Computed values

Q: What does r2SCAN meta-GGA give for InPdPt [No. 12] (shear strain of +5.4% between the [010] and [001] directions)?
A: The density of states N(E) averaged over approximately EF ± 0.2 eV is 0.311 states/eV per atom, the strain-induced change in total energy is 9.490 meV atom⁻¹ and the shear stress is 3.416 GPa.

Task: estimate the r2SCANh result for ScLuGe2O7 [No. 5].
Answer: theoretical band gap 5.68 eV

Task: estimate the r2SCAN meta-GGA result for PtNiW2 [No. 47].
Answer: density of states N(E) averaged over approximately EF ± 0.2 eV 0.721 states/eV per atom, Fermi-surface average of vF 3.803 10⁵ m/s, direction-averaged Drude plasma frequency 5.214 eV and direction-averaged ρλ 9.642 10⁻¹⁶ Ω m²

Q: What does r2SCAN+SOC give for ordered Sn0.625Si0.375 [No. 6] (remark: doubtful: it includes the strain energy of another functional's geometry)?
A: The ΔHf is 0.15 eV/atom.

Task: estimate the evGW0@r2SCAN result for BiLiSr [No. 187].
Answer: theoretical band gap 0.93 eV

Q: What does r2SCAN meta-GGA give for CaWO4 [I41/a]?
A: The V/N is 13.1 Å3/atom.
Experimentally, it has a volume of 13.03 Å³/atom (diffraction).

Task: estimate the r2SCAN+rVV10 result for WZr4 [No. 87].
Answer: V/N 21.4 Å3/atom

Task: estimate the DFT (PBEsol) result for Hf2TiRu3Al6 [Imm2].
Answer: incompressibility 166 GPa

Task: estimate the RPA@r2SCAN result for Ti4Cr [I4/m].
Answer: ΔHf 0.07 eV/atom

Q: What does RPA@r2SCAN give for CuSiAsO [No. 160]?
A: The ΔHf is -0.73 eV/atom.

Q: What does r2SCAN+rVV10 give for Ti4Co3Cu [Pmmm] (+4.5% shear strain between [100] and [010]) (remark: doubtful)?
A: The net magnetic moment μ is 0.22 Bohr magnetons per atom.

Task: estimate the DFT (PBEsol) result for ordered PbSe0.5Te0.5 [No. 166] (remark: without LO-TO splitting).
Answer: highest Γ-point phonon frequency 123 cm-1

Q: What does r2SCAN+rVV10 give for aluminum oxychloride [No. 59]?
A: The V/N is 14.6 Å3/atom.
In the lab, AlOCl (Pmmn) shows a volume of 16.71 Å³/atom (diffraction).

Task: estimate the RPA@r2SCAN result for Ru2GeO [No. 160].
Answer: ΔHf -0.11 eV/atom

Q: What does HSE06 hybrid DFT give for CoLaPoO6 [No. 149] (+4.5% (0001) biaxial strain)?
A: The theoretical band gap is 2.33 eV.

Task: estimate the DFT-LDA result for PbCaTe2 [No. 166].
Answer: theoretical lowest direct bandgap 1.327 eV